* PtNi3SiGe3 (space group Pm), (001) plane strained biaxially by +0.8%: PET-OMat-S (machine-learned potential) volume per atom 14.2 A^3/atom
* hexagonal molybdenum phosphide, (10-10) plane strained biaxially by +1%: DFT-r2SCAN volume per atom 14.6 A^3/atom [measured: unstrained MoP (P-6m2): volume 14.35 Å³/atom (diffraction)]
* TaCr3Si4 (space group R3), +3% uniaxial strain along [0001]: DFT-PBEsol volume per atom 13.0 A^3/atom
* ordered ZnS0.5Te0.5 (space group P3m1): PET-MAD-S 1.6 (machine-learned potential) volume per atom 23.9 A^3/atom